{"compound": "CdCu2GeS2Te2", "space_group": "No. 42", "system": "neutral Ge on the Te site, simulation box of 32 atoms", "method": "HSE06", "calculated widest gap near the Fermi level [eV]": 0.554, "calculated gap between filled and empty levels [eV]": 0.554}
{"compound": "LuVO4", "space_group": "C2/c", "system": "Sb substituting for V, 1 in 4", "method": "HSE06", "calculated widest gap near the Fermi level [eV]": 4.499, "calculated gap between filled and empty levels [eV]": 4.499, "experimental value": "undoped LuVO4 (I41/amd): band gap 3.76 eV (optical absorption)"}
{"compound": "Co2As2O7", "space_group": "No. 1", "method": "HISS", "remark": "not the ground state", "calculated widest gap near the Fermi level [eV]": 4.375, "calculated gap between filled and empty levels [eV]": 4.375, "largest spin moment on one atom [μB]": 2.699}
{"compound": "CaGeO3 perovskite", "space_group": "No. 62", "method": "r²SCANh", "calculated widest gap near the Fermi level [eV]": 3.827, "calculated gap between filled and empty levels [eV]": 3.827}
{"compound": "Ga2Al6As5Sb3", "space_group": "Cm", "system": "neutral Sb vacancy (site 1 of 3), 48-atom cell", "method": "HSE06", "calculated widest gap near the Fermi level [eV]": 0.217, "calculated gap between filled and empty levels [eV]": 0.000, "largest spin moment on one atom [μB]": 0.092}
{"compound": "wolframite-type MoNiO4", "space_group": "No. 13", "system": "substitutional Li on the Ni site, site fraction 1/4", "method": "HISS", "remark": "not the ground state", "calculated widest gap near the Fermi level [eV]": 3.118, "calculated gap between filled and empty levels [eV]": 0.000, "net spin moment of the cell [μB]": 5, "largest spin moment on one atom [μB]": 1.624, "experimental value": "undoped MoNiO4 (P2/c): band gap 1.7 eV (polycrystal, 295 K, optical reflectance edge)"}
{"compound": "SrBi2O6", "space_group": "P-31m", "method": "LDA", "calculated widest gap near the Fermi level [eV]": 1.431, "calculated gap between filled and empty levels [eV]": 1.431, "experimental value": "optical gap 1.93 eV (diffuse reflectance)"}
{"compound": "4H-Ge", "system": "vanadium at a substitutional site (site 2 of 2), site fraction 1/32", "method": "HSE06", "remark": "doubtful: the moment doesn't fit the electron count, so bands are partly filled on this k-mesh", "calculated widest gap near the Fermi level [eV]": 0.577, "calculated gap between filled and empty levels [eV]": 0.000, "net spin moment of the cell [μB]": 2, "largest spin moment on one atom [μB]": 2.068}
{"compound": "CdCu2SiS2Se2", "space_group": "No. 5", "system": "substitutional Sb on the Cd site, site fraction 1/4", "method": "HSE06", "remark": "doubtful: the k-mesh, or the interpolation on it, may be too coarse", "calculated widest gap near the Fermi level [eV]": 0.422, "net spin moment of the cell [μB]": 0.500, "largest spin moment on one atom [μB]": 0.159}
{"compound": "Zn2Cd4MgTe7", "space_group": "No. 44", "method": "r2SCAN", "calculated widest gap near the Fermi level [eV]": 1.439, "calculated gap between filled and empty levels [eV]": 1.439}
{"compound": "BaI2O6", "space_group": "No. 15", "system": "substitutional La on the Ba site, site fraction 1/4", "method": "PBEsol", "calculated widest gap near the Fermi level [eV]": 3.007, "calculated gap between filled and empty levels [eV]": 0.000}
{"compound": "InNa3Cl6", "space_group": "No. 146", "method": "DSH", "calculated widest gap near the Fermi level [eV]": 7.124, "calculated gap between filled and empty levels [eV]": 7.124}
{"compound": "scheelite-type VScO4", "space_group": "No. 88", "system": "substitutional Ti on the vanadium site, site fraction 1/8", "method": "PBEsol", "calculated widest gap near the Fermi level [eV]": 2.276, "calculated gap between filled and empty levels [eV]": 0.000, "experimental value": "undoped VScO4 (I41/amd): optical gap 3.49 eV (77 K, lowest band of the luminescence excitation spectrum)"}
{"compound": "Al2In6P7Sb", "space_group": "No. 160", "method": "LC-ωPBE", "calculated widest gap near the Fermi level [eV]": 4.594, "calculated gap between filled and empty levels [eV]": 4.594}
{"compound": "Sr3AlO4H", "space_group": "I4/mcm", "system": "N substituting for O, 1 in 16", "method": "HSE06", "remark": "doubtful", "calculated widest gap near the Fermi level [eV]": 2.804}
{"compound": "HfGe4SiN8", "space_group": "No. 160", "method": "TASK", "calculated widest gap near the Fermi level [eV]": 2.566, "calculated gap between filled and empty levels [eV]": 2.566}
{"compound": "TiI2O7", "space_group": "No. 36", "method": "r²SCAN+rVV10", "calculated widest gap near the Fermi level [eV]": 2.914, "calculated gap between filled and empty levels [eV]": 2.914}
{"compound": "BaO6Cl2", "space_group": "No. 43", "system": "substitutional N on the O site (site 2 of 3), site fraction 1/24", "method": "DD-r²SCANH", "remark": "doubtful", "calculated widest gap near the Fermi level [eV]": 5.781}
{"compound": "pyrochlore Mn2Sc2O7", "system": "substitutional Cr on the Mn site, site fraction 1/8", "method": "HSE06", "calculated widest gap near the Fermi level [eV]": 2.511, "calculated gap between filled and empty levels [eV]": 2.511, "net spin moment of the cell [μB]": 23, "largest spin moment on one atom [μB]": 2.773}
{"compound": "AlB5N6", "space_group": "No. 156", "system": "substitutional Si on the B site (site 3 of 5), doped with 5% silicon", "method": "evGW@r²SCAN", "remark": "doubtful", "calculated widest gap near the Fermi level [eV]": 1.600}
{"compound": "TlAcI", "system": "neutral Tl on the I site in a sheet, simulation box of 24 atoms", "method": "r2SCAN", "calculated widest gap near the Fermi level [eV]": 0.316, "calculated gap between filled and empty levels [eV]": 0.316}
{"compound": "AuFr5Br4", "space_group": "No. 69", "system": "substitutional S on the Br site (site 2 of 2), site fraction 1/12", "method": "HSE06", "remark": "doubtful: the run may have ended in a false, metastable or unconverged electronic or spin state", "calculated widest gap near the Fermi level [eV]": 1.685, "calculated gap between filled and empty levels [eV]": 0.799}
{"compound": "Al2Ga5Sb7", "space_group": "No. 1", "system": "substitutional Cd on the Ga site (site 1 of 3), site fraction 1/10", "method": "HSE06", "calculated widest gap near the Fermi level [eV]": 0.951, "calculated gap between filled and empty levels [eV]": 0.000}
{"compound": "HfCr2CaO6", "space_group": "No. 146", "system": "neutral Cr vacancy (site 2 of 2), simulation box of 40 atoms", "method": "HISS", "remark": "doubtful", "calculated widest gap near the Fermi level [eV]": 3.646}